Computed values

* HgPbF6 (R-3): r²SCAN cell volume per atom 16.0 A^3/atom
* Pd9Cr2Sc (P4/mmm): r²SCAN cell volume per atom 15.1 A^3/atom
* Ir4LaGe6 (I-42m): r²SCAN cell volume per atom 18.2 A^3/atom
* ZnCoSc2 (P4/mmm): r²SCAN cell volume per atom 17.1 A^3/atom
* HfZrMnCu (F-43m): r²SCAN cell volume per atom 16.3 A^3/atom
* HfMgLi2Se4 (P2/m): r²SCAN cell volume per atom 20.5 A^3/atom
* BiIn4Ag (C2/m): r²SCAN cell volume per atom 26.5 A^3/atom
* AlZn2AuBa (I4mm): r²SCAN cell volume per atom 22.6 A^3/atom
* AlV6Sb (Pm-3): r²SCAN cell volume per atom 14.3 A^3/atom
* ordered ScI1.5Br0.5 (C2/m): r²SCAN+rVV10 cell volume per atom 32.2 A^3/atom
* CoBaGe2 (Cmcm): r²SCAN cell volume per atom 22.4 A^3/atom
* SnPdMg6 (P4/mmm): r²SCAN cell volume per atom 20.1 A^3/atom
* Ca2Pt3AgZn4 (P-4m2): r²SCAN cell volume per atom 18.7 A^3/atom
* Ga2In3Zn9 (Immm): r²SCAN cell volume per atom 17.7 A^3/atom
* Sn4Au3AgSr2 (P-4m2): r²SCAN cell volume per atom 25.2 A^3/atom
* Cu4Pt4Ni (I4/mmm): r²SCAN cell volume per atom 13.2 A^3/atom
* Au2Ca6N3Cl (P-3m1): r²SCAN cell volume per atom 19.8 A^3/atom
* RbS3 (P-1): r²SCAN+rVV10 cell volume per atom 30.1 A^3/atom
* Hf6IrIn2 (P-62m): r²SCAN cell volume per atom 21.4 A^3/atom
* Rb2SnSe2S (P-1): r²SCAN+rVV10 cell volume per atom 34.6 A^3/atom
* Co9Sc2La (R-3m): r²SCAN cell volume per atom 14.1 A^3/atom
* CaCuF4 (Pnc2): r²SCAN+U cell volume per atom 12.5 A^3/atom; vs experimental value: CaCuF4 (I4/mcm): volume 12.43 Å³/atom (diffraction)
* GaAuTe2 (Pna21): r²SCAN+rVV10 cell volume per atom 29.5 A^3/atom
* PtPd7Fe4 (P-1): r²SCAN cell volume per atom 14.2 A^3/atom
* Cu6AlSn (P-6m2): r²SCAN cell volume per atom 13.1 A^3/atom
* WO2F2 (Pmc21): r²SCAN+rVV10 cell volume per atom 19.2 A^3/atom
* Ru4Cu3NdO12 (Im-3): r²SCAN cell volume per atom 10.4 A^3/atom; vs experimental value: volume 10.36 Å³/atom (diffraction)
* GaNiLa (P21/c): r²SCAN cell volume per atom 20.8 A^3/atom; vs experimental value: volume 20.64 Å³/atom (diffraction)
* Au5CuSi (P4/mmm): r²SCAN cell volume per atom 16.8 A^3/atom
* Pd4TiSc3 (I4/mmm): r²SCAN cell volume per atom 17.4 A^3/atom
* Ti8FeNi3 (P4/mmm): r²SCAN cell volume per atom 14.3 A^3/atom
* Fr2AgCmBr6 (Fm-3m): r²SCAN+rVV10 cell volume per atom 36.0 A^3/atom